| crystal | space group | case | theory | result | expt. |
|---|---|---|---|---|---|
| BaLaCuS2Se | Cmcm | +3% biaxial strain in the (100) plane, other dimensions held | hybrid DFT (HSE06) | calculated minimum vertical band gap 2.218 eV | - |
| C16H10HgN4O2 | P-1 | at 1 GPa | HSE06+D3(BJ) | calculated minimum vertical band gap 2.554 eV; harmonic average of the effective mass of holes over crystal directions 1.520 mₑ | - |
| β-PbO | Pbcm | at 1 GPa | HSE06+D3 | calculated minimum vertical band gap 3.310 eV | PbO (P4/nmm) at ambient pressure: smallest direct gap = 2.84 eV (300 K, optical absorption) |
| MgScAlTe4 | I-4 | +0.5% uniaxial strain along [110] | hybrid DFT (HSE06) | calculated minimum vertical band gap 2.514 eV; E(ε) − E(0) 0.094 meV atom⁻¹; σ (uniaxial, tension positive) 0.177 GPa | - |
| Ca3STe2 | P-3m1 | - | rSCAN | calculated minimum vertical band gap 2.757 eV | - |
| C4H11NO2Se | Pmn2_1 | - | GW (G0W0 from HSE06) | calculated minimum vertical band gap 7.710 eV | - |
| AlB2N3 | C2/m | - | HSE06@PBE | calculated minimum vertical band gap 4.432 eV | - |
| MoF6 | Pnma | +1.5% uniaxial strain along [001] | M05-2X | calculated minimum vertical band gap 9.641 eV | - |
| PbZn4S2Te3 | Cm | on the lattice of CdZn4S2Te3 | DFT-PBEsol | calculated minimum vertical band gap 1.592 eV | - |
| BaScGeF | P4/nmm | - | SCAN | calculated minimum vertical band gap 0.902 eV | - |
| ordered Mg0.5Cd0.5Se | P3m1 | on the lattice of MgZnSe2 | PBE0@PBE | calculated minimum vertical band gap 3.280 eV | - |
| Na4Y2ScInS8 | C2/m | - | B1WC | calculated minimum vertical band gap 2.168 eV | - |
| LuBiO4 | P21/c | - | WC | calculated minimum vertical band gap 1.084 eV | - |
| CsKTeSe | P3m1 | - | hybrid DFT (HSE06) | calculated minimum vertical band gap 1.806 eV; harmonic average of the effective mass of holes over crystal directions 1.875 mₑ | - |
| Ga4TeSeS2 | P1 | - | PBEsol0 | calculated minimum vertical band gap 2.475 eV | - |
| Rb2CsNbO4 | I-42m | +1.5% shear strain between [001] and [100] | hybrid DFT (HSE06) | calculated minimum vertical band gap 4.980 eV | - |
| C4H8N2O3 | P2_1 | at 1 GPa | DSH | calculated minimum vertical band gap 8.715 eV | - |
| C7H8N4Te | P2_1 | -2% biaxial strain in the (010) plane | HISS | calculated minimum vertical band gap 2.643 eV | - |
| SeO2 | P2_12_12_1 | +1.2% shear strain between [100] and [001] | B1WC | calculated minimum vertical band gap 4.815 eV | - |
| Cs2HgSe2 | C2/m | -1.2% biaxial strain in the (001) plane | HSEsol | calculated minimum vertical band gap 2.600 eV | Cs2HgSe2 (Pbam): optical gap = 3.0 eV (at an unstated temperature, by diffuse reflectance, on a powder) |
| NaF5 | I4_1/amd | at 10 GPa | DFT-PBEsol | calculated minimum vertical band gap 1.020 eV | - |
| Mg3BN3 | P4/mmm | +1% uniaxial strain along [001] | GW (G0W0 from HSE06) | calculated minimum vertical band gap 2.398 eV | - |
| Y2CI2 | P-3m1 | - | HSE12s | calculated minimum vertical band gap 1.599 eV | - |
| InGaO3 II | - | - | M06-HF | calculated minimum vertical band gap 11.69 eV | InGaO3 (β-Ga2O3 type, C2/m): band gap = 3.3 eV (approximate) |